Compound & Space group & Functional & K$_{0}$ [GPa] & experiment \\
\hline
Zn4TeS3 & R3m & r2SCAN & 68 & - \\
CaSiO$_{3}$ & C2/c & r2SCAN & 80 & bulk modulus 86 GPa (single crystal, single-crystal X-ray diffraction in a diamond-anvil cell to 9.94 GPa) \\